Computed values

[r2SCAN+rVV10] Sn2InSbSe5 (Cmc21): volume = 27.4 Å³ per atom
[r²SCAN] MgNi2O5 (Cmcm): volume = 12.8 Å³ per atom
[r²SCAN] ilmenite-type ZnGeO3 (R-3): volume = 9.9 Å³ per atom
[r2SCAN+U] Ni0.125Mg0.875WO4 (P2/c), random solid solution: volume = 10.9 Å³ per atom
[r2SCAN+rVV10] MgAl2Te4 (R-3m): volume = 30.9 Å³ per atom
[r²SCAN] ReCrSr2O6 (Fm-3m): volume = 11.9 Å³ per atom
[r²SCAN] rock-salt ZrN (Fm-3m): volume = 12.1 Å³ per atom; vs lab value: volume 11.99 Å³/atom (diffraction)
[r²SCAN] Zn0.633Sn0.367O (P63mc), random solid solution (remark: The cell didn't keep the structure that is given, since its atoms moved up to 1.8 Å from their sites, the atoms of one kind of site moved 0.42 Å together and it was strained by 6%, so its values are those of a distorted form): volume = 14.2 Å³ per atom